First-principles data

Compound  Space group  Functional  Remark  Volume [Å³ per atom]  observed
monoclinic MgZn4CdO6  C2, monoclinic  PBE  -  13.2  -
hexagonal ordered In0.5Al0.5Te  P-6m2, hexagonal  vdW-DF-C09  -  33.2  -
CsRb3Ba4I12  Pm  PET-MAD-S 1.6 (machine-learned potential)  -  48.0  -
monoclinic Na2CO3  -  PBE+D4  -  11.7  volume = 11.52 Å³/atom (diffraction)
rhombohedral K4HgAs2  R-3m, rhombohedral  AM05  -  37.8  volume = 37.93 Å³/atom (diffraction)
HgZn2SeTe2  Imm2  PBEsol  -  28.2  -
hexagonal HgS  P63mc, hexagonal  Stillinger-Weber (force field)  -  25.1  HgS (F-43m): volume = 25.05 Å³/atom (diffraction)
monoclinic Ga3Al3Sb3BiAs2  Cm, monoclinic  PET-MAD-S 1.6 (machine-learned potential)  -  27.3  -
orthorhombic AuIn4  Ccce, orthorhombic  PBE  -  25.7  -
monoclinic PtNiGeSi  P21/m, monoclinic  PET-OMat-S (machine-learned potential)  -  14.7  -
orthorhombic MgHg3ZnTe5  Imm2, orthorhombic  PBEsol  -  32.9  -
monoclinic PbGeF4  P21, monoclinic  r2SCAN+rVV10  doubtful: it relaxed to a cell whose proportions differ from the given one's by over 8%  15.1  -
monoclinic Ge5C7  Cm, monoclinic  PET-MAD-S 1.6 (machine-learned potential)  -  12.4  -
monoclinic ordered SnS1.25Te0.75  Pm, monoclinic  PBE+D3(BJ)  -  25.7  -
monoclinic TiMo2SnS8  C2/m, monoclinic  PBE  -  20.8  -
α-quartz SiO2  P3221  rigid-ion Morse (force field)  -  12.7  volume = 12.56 Å³/atom (diffraction)
orthorhombic ordered CdS0.8Se0.2  Imm2, orthorhombic  PBE  -  26.9  -
NbWSe3S  Cm  PBE+D3(BJ)  -  19.7  -
hexagonal NbSe2  P63/mmc, hexagonal  PBE+D3(BJ)  -  20.5  NbSe2 (P-6m2): volume = 21.56 Å³/atom (diffraction)
orthorhombic Mn3Cu3Sn2  Amm2, orthorhombic  MACE-MPA-0 (machine-learned potential)  -  14.9  -
NaYS2  R-3m  PBEsol  -  22.1  volume = 22.49 Å³/atom (302 K, diffraction)
B2 KCl  Pm-3m  PET-OMat-S (machine-learned potential)  -  28.3  KCl (Fm-3m): volume = 31.08 Å³/atom (298 K, diffraction)
hexagonal WSiC2  P63mc, hexagonal  PBE  -  11.8  -
rhombohedral Ta2NbN3  R32, rhombohedral  AM05  -  10.7  -
orthorhombic W2MoSi6  C222, orthorhombic  PBEsol  -  13.3  -
tetragonal ordered Cd0.2Zn0.8Se  I-4m2, tetragonal  MACE-MPA-0+D3(BJ) (machine-learned potential)  -  23.9  -
Bi2Te3  R-3m  PBE+D3(BJ)  -  33.4  volume = 33.95 Å³/atom (diffraction)
rock-salt RbF  Fm-3m  SevenNet-0 (machine-learned potential)  -  23.5  volume = 22.43 Å³/atom (diffraction)
monoclinic ordered Mg0.5Zn0.5O  Cm, monoclinic  MACE-MPA-0 (machine-learned potential)  -  12.3  -
monoclinic AgBiO2  C2/m, monoclinic  PBEsol  -  18.0  -
L12 NiPt3  Pm-3m  r2SCAN+rVV10  doubtful  14.1  -
rock salt LiBr  Fm-3m, cubic  PBEsol  -  20.0  volume = 20.81 Å³/atom (diffraction)